compound	space group	case	expt.	functional	remark	result
InAlPAs	R3m	Ge substituting for Al, 1 in 7	-	r²SCAN	-	cell parameter a 4.117 Å; c-axis length 19.98 Å; mean distance between the dopant and its 4 nearest neighbours 2.531 Å; volume change per atom 0.867 %
BaSrTi2O6	No. 225	-	BaSrTi2O6 (alloy, Pm-3m): band gap 3.46 eV (film, optical absorption edge)	GGA-PBE	-	computed energy band gap 1.75 eV
IrBr3	No. 12	isolated sheet, 1 layer thick	-	LDA	doubtful: it includes the strain energy of another functional's geometry	formation energy from the elements -0.57 eV atom⁻¹
ordered Ni2Ge0.5Si0.5	-	film with its surfaces parallel to the (010) planes, around 10 Å in thickness, indices relative to the ordered structure's axes, outermost Ge exchanged for Ti	-	GGA-PBEsol	-	work function 3.46 eV